Task: estimate the HSEsol result for a nanosheet of Bi2Sb2SeSTe4.
Answer: calculated band gap 1.14 eV

Task: estimate the AM05 result for tetragonal In2TeSe in P4/mmm.
Answer: calculated band gap 0.00 eV

Task: estimate the PBEsol result for TiSiO4 in Cmmm.
Answer: calculated band gap 1.00 eV

Q: What does r2SCAN give for a nanosheet of 2H-TaS2 (thickness of 4 layers)?
A: The calculated band gap is 0.00 eV.

Q: What does PBE0@PBE give for a (0 1 0)-oriented surface of orthorhombic SnSi2Ge3 in Imm2 (film thickness: 18.2 Å, termination: H)?
A: The calculated band gap is 1.75 eV.

Task: estimate the PBE0 result for cubic CaTiO3.
Answer: calculated band gap 4.09 eV
In the lab, CaTiO3 (Pnma) shows a band gap of 3.6 eV (approximate).

Q: What does r2SCAN give for Si in C2/m?
A: The calculated band gap is 0.43 eV.
Experimentally, Si (adamantine, Fd-3m) has a band gap of 1.12 eV (300 K).

Q: What does PBEsol give for a (1 1 0)-oriented surface of zinc-blende InP in F-43m (6.2 Å slab)?
A: The calculated band gap is 0.51 eV.
Experimentally, bulk InP (F-43m) has a band gap of 1.35 eV (300 K).

Task: estimate the PBE result for a (11-20)-oriented surface of trigonal InAuCuSb in P3m1 (8.6 Å slab).
Answer: calculated band gap 0.00 eV

Task: estimate the WC result for monoclinic Mg2HfZrTi2O10 in Cm.
Answer: calculated band gap 3.05 eV

Task: estimate the LDA result for cubic In4As3Sb in P-43m.
Answer: calculated band gap 0.00 eV

Q: What does HSE06@PBE give for the (11-20) surface of KBrF6 in R-3 (3.8 Å film)?
A: The calculated band gap is 5.14 eV.

Q: What does HSE06 give for SeS2 in C2?
A: The calculated band gap is 2.19 eV.

Task: estimate the PBE result for a (11-20)-oriented surface of V2AlC MAX phase (7.2 Å slab).
Answer: calculated band gap 0.00 eV
When bulk V2AlC (MAX phase, P63/mmc) is measured, the band gap is 0 eV (a metal, no gap).

Task: estimate the WC result for a (1 1 0)-oriented surface of B2 NiAl in Pm-3m (12.3 Å slab).
Answer: calculated band gap 0.00 eV
In experiments on bulk NiAl (CsCl structure, Pm-3m), the band gap is 0 eV (metallic, no gap).

Q: What does LDA give for B3 ZnO?
A: The calculated band gap is 0.62 eV.
Measurements on it find a band gap of 3.27 eV (zinc blende).

Q: What does PBE give for a (0 1 0)-oriented surface of monoclinic Li2GaAlO4 in C2/m (7.1 Å slab)?
A: The calculated band gap is 2.67 eV.

Q: What does PBEsol give for a nanosheet of HfZrS2Se2?
A: The calculated band gap is 0.62 eV.

Q: What does rSCAN give for CdI2-type MgCl2?
A: The calculated band gap is 6.25 eV.
As measured, MgCl2 (R-3m) has a band gap of 7.5 eV (estimated from Cl K X-ray emission and absorption spectra).

Task: estimate the HSE06@PBE result for a (11-20)-oriented surface of rhombohedral TlYS2 in R-3m (7.9 Å slab).
Answer: calculated band gap 2.52 eV

Q: What does revPBE give for a (11-20)-oriented surface of rhombohedral Si2CGe in R3m (3.5 Å slab)?
A: The calculated band gap is 0.87 eV.

Q: What does HSE06 give for a (0 1 0)-oriented surface of monoclinic HfTiO4 in P2_1/m (7.7 Å slab)?
A: The calculated band gap is 5.54 eV.
As measured, HfTiO4 (orthorhombic, Pbcn) has an optical gap of 3.42 eV (film, annealed, indirect allowed transition, XPS Hf:Ti 0.38:0.62, optical absorption).

Task: estimate the HSE06 result for θ-Al2O3 in C2/m.
Answer: calculated band gap 6.33 eV
In experiments on it, the band gap is 7.4 eV (θ).

Task: estimate the PBE0@PBE result for a (110)-oriented film of AlAs (thickness: approx. 12 Å).
Answer: calculated band gap 2.33 eV